First-principles data

## SnSi4C5 [R3m], boron atom occupying a carbon lattice site (site 5 of 5), 1/15 substitution
GFN1-xTB (tight binding) results
calculated maximum bandgap in the neighbourhood of the Fermi energy: 1.405 eV
calculated HOMO-LUMO gap: 0.000 eV

## GaAlO3 [R3], nitrogen atom occupying an oxygen lattice site (site 2 of 2), 1/24 substitution
PBEsol results
calculated maximum bandgap in the neighbourhood of the Fermi energy: 2.543 eV
calculated HOMO-LUMO gap: 0.947 eV
experimental value: GaAlO3 (alloy, R-3c): band gap = 6.45 eV (film, XPS energy-loss onset)

## LaY3O6 [P3m1], calcium atom occupying an yttrium lattice site (site 1 of 3), 1/12 substitution
HSE06 results
calculated maximum bandgap in the neighbourhood of the Fermi energy: 5.016 eV
calculated HOMO-LUMO gap: 0.541 eV
cell spin magnetic moment: 1 Bohr magnetons
maximum local spin moment: 0.419 Bohr magnetons

## ZnCdTe2 [P-4m2], bismuth atom occupying a zinc lattice site, 1/8 substitution
PBEsol results
calculated maximum bandgap in the neighbourhood of the Fermi energy: 1.263 eV
calculated HOMO-LUMO gap: 0.000 eV

## 2H-WSe2 [P63/mmc], neutral tungsten antisite on the selenium site, 24 atoms per supercell
PBE results
remark: doubtful: the moment doesn't fit the electron count, so bands are partly filled on this k-mesh
calculated maximum bandgap in the neighbourhood of the Fermi energy: 0.291 eV
calculated HOMO-LUMO gap: 0.000 eV
experimental value: undoped WSe2 (2H, P63/mmc): band gap = 1.2 eV (bulk, indirect)

## Y2Sc3AlN6 [Cm]
PBE results
calculated maximum bandgap in the neighbourhood of the Fermi energy: 0.325 eV
calculated HOMO-LUMO gap: 0.325 eV

## zinc-blende CdSe [F-43m]
RPBE results
calculated maximum bandgap in the neighbourhood of the Fermi energy: 0.654 eV
calculated HOMO-LUMO gap: 0.654 eV
experimental value: band gap = 1.7 eV (zincblende, 300 K)

## K2PtC2 [P-3m1]
PBE0@PBE results
calculated maximum bandgap in the neighbourhood of the Fermi energy: 2.544 eV
calculated HOMO-LUMO gap: 2.544 eV